First-principles data

InAl5Sb6 in Pm, Se substituting for Sb (site 6 of 6), 1 in 12; r2SCAN+rVV10; calculated largest energy gap near the Fermi level 0.487 eV; calculated occupied-unoccupied gap 0.000 eV
Ga₄Al₂BP₇ in #160, Cd atom occupying a Ga lattice site (site 4 of 4), 1 in 16; r2SCAN+rVV10 (remark: doubtful: the moment doesn't fit the electron count, so bands are partly filled on this k-mesh); calculated largest energy gap near the Fermi level 0.587 eV; calculated occupied-unoccupied gap 0.000 eV
CsNa₂H₂F in #71; DFT (r2SCAN); calculated largest energy gap near the Fermi level 3.236 eV; calculated occupied-unoccupied gap 3.236 eV
Cd₄Zn₂STe₅ in #8, P atom occupying a Te lattice site (site 1 of 5), 1 in 15; DFT (r2SCAN); calculated largest energy gap near the Fermi level 1.083 eV; calculated occupied-unoccupied gap 0.000 eV
La₃O₄At in #123, Se atom occupying an O lattice site, 1 in 16; hybrid DFT (HSE06); calculated largest energy gap near the Fermi level 2.743 eV; calculated occupied-unoccupied gap 2.743 eV
InSiTe₃ in #162, W atom occupying an In lattice site, 1 in 6; CAM-B3LYP; calculated largest energy gap near the Fermi level 3.368 eV; calculated occupied-unoccupied gap 3.368 eV; total spin moment per cell 3 Bohr magnetons; largest on-site spin moment 2.087 Bohr magnetons
CaSnO₃ in #148, Gd atom occupying a Ca lattice site, 12.5% Gd; hybrid DFT (HSE06); calculated largest energy gap near the Fermi level 4.439 eV; calculated occupied-unoccupied gap 0.000 eV; vs experiment: undoped CaSnO3 (R-3): band gap = 4.4 eV (powder, optical absorption)
CaAl₂Se₄ in #66; hybrid DFT (HSE06); calculated largest energy gap near the Fermi level 3.896 eV; calculated occupied-unoccupied gap 3.896 eV
β-Y₂Si₂O₇, Ge atom occupying an O lattice site (site 1 of 3), 1 in 21; r2SCANh; calculated largest energy gap near the Fermi level 2.971 eV; calculated occupied-unoccupied gap 2.221 eV
Sr₄PbO₅ in #79, neutral interstitial Cu, 30-atom cell; r2SCAN+rVV10; calculated largest energy gap near the Fermi level 1.133 eV; calculated occupied-unoccupied gap 0.565 eV
Sn₂TiO₄ in #135; DD-RSH-CAM; calculated largest energy gap near the Fermi level 2.373 eV; calculated occupied-unoccupied gap 2.373 eV; vs experiment: optical gap = 1.5 eV (roughly, the onset of the photovoltage, at an unstated temperature, by surface photovoltage spectroscopy, on a powder)
Rb₂Cu₂ZrS₄ in #2, Ba atom occupying a Rb lattice site, 1 in 6; hybrid DFT (HSE06); calculated largest energy gap near the Fermi level 0.730 eV; calculated occupied-unoccupied gap 0.000 eV
Hf₅S₈Se₂ in #156, P atom occupying a S lattice site (site 6 of 8), 1 in 24; HSE06+D3(BJ) (remark: doubtful); calculated largest energy gap near the Fermi level 0.766 eV; vs experiment: undoped HfS1.6Se0.4 (alloy, P-3m1): band gap = 1.73 eV (300 K, optical absorption edge)
TaCoGe in F-43m, Ir substituting for Co, 1 in 8; hybrid DFT (HSE06); calculated largest energy gap near the Fermi level 1.468 eV; calculated occupied-unoccupied gap 1.468 eV
K2Ca2PAs in P4mm, neutral H interstitial, 24-atom cell; DD-r2SCANH (remark: doubtful); calculated largest energy gap near the Fermi level 1.252 eV
HfZr₃Se₈ in #166, neutral interstitial Li, 24-atom cell; HSE06+D3(BJ); calculated largest energy gap near the Fermi level 0.829 eV; calculated occupied-unoccupied gap 0.000 eV